Calculated properties

- rhombohedral Al1 As4 In4 Sb1 in R3m, #160: B1WC calculated VBM–CBM gap 0.39 eV
- TiSiO4 in P2/c: TASK (remark: doubtful) effective mass of electrons 1.93 m_e
- orthorhombic N in C222$_{1}$, #20, at 3 GPa: r2SCAN+D3(BJ) (remark: without LO-TO splitting) highest optical phonon frequency at Γ 2422 1/cm; vs measured: N2 (Pa-3) at ambient pressure: highest zone-centre phonon = 2328 cm⁻¹ (Raman)
- Cd3SnSeTe3 in R3m: optB86b-vdW (remark: doubtful: it includes the strain energy of another functional's geometry) E$_{f}$ -0.29 eV per atom
- CaLa2AuAl3Ge2 in Amm2: r2SCAN calculated density 6.049 g/cm³, average nearest-neighbour interatomic distance 2.845 Å, a 4.426 Å, unit-cell edge length b 12.26 Å, unit-cell parameter c 7.497 Å, average Au-site bond length (9 nearest neighbors) 2.870 Å
- tetragonal Cu1 Ru1 Si2 Sr1 in I-4m2, #119: HSE06 DOS near E$_{F}$ (about ±0.2 eV) 0.487 states/eV per atom
- tetragonal Ga1 Hf1 Rh2 in I4/mmm, #139: HISS calculated VBM–CBM gap 0.00 eV
- monoclinic Au1 In1 Pd4 in C2/m, #12, at 12 GPa: HSE06 V/N 15.1 Å3/atom
- C15 ZrCo$_{2}$, uniaxial strain ∥ [001]: -0.8%: LDA DOS near E$_{F}$ (about ±0.2 eV) 1.169 states/eV per atom, total energy per atom referenced to zero strain 0.560 meV/atom, uniaxial stress σ (positive in tension) -1.749 GPa
- tetragonal Fe1 Nb5 in P4/mmm, #123, biaxially strained by +0.8% in the (001) plane: MEAM (force field) total energy per atom referenced to zero strain 1.369 meV/atom, ⟨σ$_{∥}$⟩ (tension positive) 1.589 GPa
- MgO in R3m: HSE06 V/N 11.8 Å3/atom; vs measured: MgO (Fm-3m): volume = 9.28 Å³/atom (77 K, diffraction)
- rhombohedral Ba2 Li3 P3 Sr1 in R32, #155: r2SCAN (remark: doubtful) one-third of the trace of the high-frequency dielectric tensor 7.544, orientationally averaged refractive index in the long-wavelength limit 2.747
- tetragonal Ag1 Cu2 In1 Se4 in I-42m, #121, constrained to the AgCd$_{2}$InSe$_{4}$ lattice: HSE06 calculated VBM–CBM gap 0.00 eV
- ZrTaNb2 in Fm-3m: PBEsol V/N 18.5 Å3/atom
- trigonal Al1 O6 W1 Y1 in P312, #149: PBEsol V/N 11.7 Å3/atom
- tetragonal Cs1 Li2 Rb1 Se2 in P4mm, #99: HSE06 calculated VBM–CBM gap 3.20 eV